Simulation summary

1. ScPd3Au3 [R-3]: PET-MAD-S 1.6 (machine-learned potential) heat of formation -0.5 eV atom⁻¹
2. RuIrCu3Al5 [Cm]: DFT-HSE06 heat of formation -0.5 eV atom⁻¹
3. TiMo4 [R-3m]: DFT-PBEsol heat of formation -0.1 eV atom⁻¹
4. Ta4IrPdNi2Si8 [Cm]: DFT-PBEsol heat of formation -0.4 eV atom⁻¹
5. Sr3Ti2O6 [I4/mmm]: SevenNet-0 (machine-learned potential) heat of formation -2.9 eV atom⁻¹
6. NpAsS [P4/nmm]: MS1 (remark: doubtful: it includes the strain energy of another functional's geometry) heat of formation -0.9 eV atom⁻¹
7. In6GaP3As4 [R3m]: DFT-PBEsol heat of formation -0.2 eV atom⁻¹
8. Mg2Cd2Hg4Te3Se5 [I4mm]: DFT-HSE06 (remark: doubtful: it includes the strain energy of another functional's geometry) heat of formation -0.4 eV atom⁻¹
9. YAu3 [Pmmn]: AM05 (remark: doubtful: it includes the strain energy of another functional's geometry) heat of formation -0.7 eV atom⁻¹
10. CaGeO3 [C2/c]: DFT-HSE06 heat of formation -2.4 eV atom⁻¹ [lab value: CaGeO3 (P-1): formation enthalpy = -1280 kJ/mol (298 K, thermochemical tables)]
11. Ru2IrRhCo [C2/c]: mBEEF (remark: doubtful: it includes the strain energy of another functional's geometry) heat of formation 0.1 eV atom⁻¹
12. ordered CdS0.5Se0.5 [Pmmn]: PET-OMAD-S (machine-learned potential) heat of formation -0.5 eV atom⁻¹
13. Cu2GeSe3 [Cmc21]: DFT-r2SCAN heat of formation -0.3 eV atom⁻¹ [lab value: Cu2GeSe3 (Cc): formation enthalpy = -173.9 kJ/mol (powder, 298 K, EMF with a solid Cu+ electrolyte)]
14. AuCu3-type USn3: DFT-r2SCAN (remark: not the ground state; doubtful: it includes the strain energy of another functional's geometry) heat of formation -0.2 eV atom⁻¹ [lab value: formation enthalpy = -96.6 kJ/mol (298 K)]
15. MnAu3 [I4/mmm]: PET-OMat-S (machine-learned potential) heat of formation -0.1 eV atom⁻¹
16. Y5PtS4 [I4/mmm]: DFT-r2SCAN heat of formation -2.1 eV atom⁻¹